First-principles data

At the DFT-r2SCAN level, CuAlGe (space group R-3m) shows an elastic shear modulus of 30 GPa and a Young modulus of 82 GPa.
At the DFT-r2SCAN level, Ba₂O₃Pd (space group Immm) shows an elastic shear modulus of 47 GPa and a Young modulus of 122 GPa.
At the DFT-r2SCAN level, B₂MoP₄ (space group P6₃/mmc) shows an elastic shear modulus of 133 GPa and a Young modulus of 313 GPa.
According to DFT-r2SCAN, F₇KSc₂ (space group Cmmm) has an elastic shear modulus of 38 GPa and a Young modulus of 99 GPa.
At the r2SCAN+rVV10 level, scheelite-type HfO₄Si shows an elastic shear modulus of 126 GPa and a Young modulus of 327 GPa. When HfO4Si (I41/amd) is measured, the Young's modulus is 297 GPa (powder, nanoindentation).
According to DFT-r2SCAN, PON (space group P32) has an elastic shear modulus of 81 GPa and a Young modulus of 186 GPa.
At the DFT-r2SCAN level, BaI2 (space group Fm-3m) shows an elastic shear modulus of 8 GPa and a Young modulus of 21 GPa.
At the DFT-r2SCAN level, Ga₃SnZr₂ (space group Pmma) shows an elastic shear modulus of 54 GPa and a Young modulus of 136 GPa.
At the DFT-r2SCAN level, BaSi2P2ON6 (space group Pmn21) shows an elastic shear modulus of 91 GPa and a Young modulus of 221 GPa.
At the DFT-r2SCAN level, Nd₂O₂Se (space group P3̄m1) shows an elastic shear modulus of 58 GPa and a Young modulus of 147 GPa.
At the DFT-r2SCAN level, Ga₃HfSbTi (space group Cmcm) shows an elastic shear modulus of 66 GPa and a Young modulus of 164 GPa.
At the DFT-r2SCAN level, Be₂CsF₅ (space group P4₁32) shows an elastic shear modulus of 10 GPa and a Young modulus of 27 GPa.
At the DFT-r2SCAN level, Bi₂GaNi₃ (space group R3̄m) shows an elastic shear modulus of 42 GPa and a Young modulus of 111 GPa.
According to DFT-r2SCAN, PaPO (space group P4/nmm) has an elastic shear modulus of 71 GPa and a Young modulus of 187 GPa.
According to r2SCAN+rVV10, AlGe₁₄O₃₂V (space group Cmmm) has an elastic shear modulus of 146 GPa and a Young modulus of 369 GPa.
According to DFT-r2SCAN, BLiO₄Si (space group I4̄) has an elastic shear modulus of 77 GPa and a Young modulus of 184 GPa.